Computed values

Compound & Symmetry & Case & Theory & Remark & Highest optical phonon frequency at Γ [1/cm] & expt. \\
\hline
monoclinic WTa$_{6}$Ge$_{7}$ & C2/m, No. 12 & - & MACE-MPA-0 (machine-learned potential) & without LO-TO splitting & 234 & - \\
InGa2P3 & I-4m2 & -3.6% uniaxial strain along [100] & PBEsol & without LO-TO splitting & 367 & - \\
half-Heusler LuNiSb & F-43m & +3.6% biaxial strain in the (111) plane, other dimensions held & PBEsol & without LO-TO splitting & 184 & - \\
fluorite CdF2 & Fm-3m & +2% biaxial strain in the (111) plane, other dimensions held & PBE & without LO-TO splitting & 268 & unstrained CdF2 (Fm-3m): highest zone-centre phonon = 315 cm⁻¹ (300 K, Raman scattering) \\
orthorhombic VTaN$_{2}$ & Pmm2, No. 25 & -3% uniaxial strain along [100] & r2SCAN & without LO-TO splitting & 651 & - \\
monoclinic Ir$_{2}$Co$_{3}$Si$_{10}$ & C2/m, No. 12 & - & MACE-MPA-0 (machine-learned potential) & without LO-TO splitting & 373 & - \\
monoclinic InCu$_{2}$GaO$_{4}$ & C2/m, No. 12 & - & MACE-MPA-0 (machine-learned potential) & without LO-TO splitting & 611 & - \\
SrCd2As2 & P-3m1 & +1.2% biaxial strain in the (0001) plane & PBEsol & without LO-TO splitting & 162 & - \\
rhombohedral CrAgTe$_{2}$ & R3m, No. 160 & - & LDA & without LO-TO splitting & 226 & - \\
corundum-type indium oxide & - & +3.6% biaxial strain in the (0001) plane, other dimensions held & PBE & without LO-TO splitting & 498 & unstrained In2O3 (R-3c): highest zone-centre phonon = 590.3 cm⁻¹ (powder, room-temperature Raman scattering) \\
black arsenic & - & - & LDA & without LO-TO splitting & 250 & highest zone-centre phonon = 257.9 cm⁻¹ (orthorhombic black-phosphorus type, polarised Raman spectroscopy) \\
monoclinic In$_{2}$AlScN$_{4}$ & P2/m, No. 10 & +1% biaxial strain in the (001) plane & PBE & without LO-TO splitting & 604 & - \\
orthorhombic Li$_{4}$Cl$_{3}$Br & Cmmm, No. 65 & -3% uniaxial strain along [100] & PET-OMAD-S (machine-learned potential) & without LO-TO splitting & 416 & - \\
L10 iron palladium & - & - & PET-OMat-S (machine-learned potential) & without LO-TO splitting & 255 & - \\
ZnAl2 & P-3m1 & -2% biaxial strain in the (0001) plane & PBE & doubtful: the k-mesh, or the interpolation on it, may be too coarse; without LO-TO splitting & 265 & - \\
orthorhombic NbTaLi$_{2}$O$_{6}$ & Amm2, No. 38 & at 10 GPa & PBEsol & without LO-TO splitting & 942 & - \\
rhombohedral GeSi$_{5}$N$_{8}$ & R-3m, No. 166 & - & PBEsol & without LO-TO splitting & 928 & - \\
tetragonal AlSc$_{6}$B$_{2}$Sb & P4/mmm, No. 123 & - & PET-OMAD-S (machine-learned potential) & without LO-TO splitting & 543 & - \\
trigonal Zn$_{2}$HgCd$_{3}$S$_{6}$ & P3m1, No. 156 & - & PET-MAD-S 1.6 (machine-learned potential) & without LO-TO splitting & 337 & - \\
cubic MoNb & Pm-3m, No. 221 & - & PBEsol & without LO-TO splitting & 258 & - \\
K2PdPbO4 & I-4m2 & - & SevenNet-0 (machine-learned potential) & without LO-TO splitting & 511 & - \\
AgAlSeS & I212121 & - & PBE & without LO-TO splitting & 406 & - \\
hexagonal Ga$_{2}$La & P6/mmm, No. 191 & on the lattice of LaCu2 & PBE & without LO-TO splitting & 254 & - \\
orthorhombic Zn$_{2}$CdO$_{3}$ & Imm2, No. 44 & - & PET-MAD-S 1.6 (machine-learned potential) & without LO-TO splitting & 543 & - \\
CsAuSe & Cmcm & +2.25% biaxial strain in the (001) plane, other dimensions held & PBEsol & without LO-TO splitting & 232 & - \\
tetragonal Ga$_{5}$P$_{2}$As$_{2}$Sb & I-4m2, No. 119 & - & MACE-MPA-0 (machine-learned potential) & without LO-TO splitting & 337 & - \\
zinc-blende CdTe & F-43m & - & PBEsol & without LO-TO splitting & 142 & highest zone-centre phonon = 141 cm⁻¹ (Raman scattering) \\
hexagonal PbZnTi$_{4}$C$_{2}$ & P-6m2, No. 187 & - & MACE-MPA-0 (machine-learned potential) & without LO-TO splitting & 491 & - \\
tin monosulfide & - & free-standing 2D crystal, +3.2% uniaxial strain along a shortest lattice vector & LDA & without LO-TO splitting & 301 & - \\
tetragonal Ga$_{2}$PN & P-4m2, No. 115 & at 4 GPa & MACE-MPA-0 (machine-learned potential) & without LO-TO splitting & 361 & - \\
NbZn & P4/mmm & - & PBEsol & without LO-TO splitting & 255 & - \\
Hg5S4Se & Imm2 & - & Stillinger-Weber (force field) & without LO-TO splitting & 346 & - \\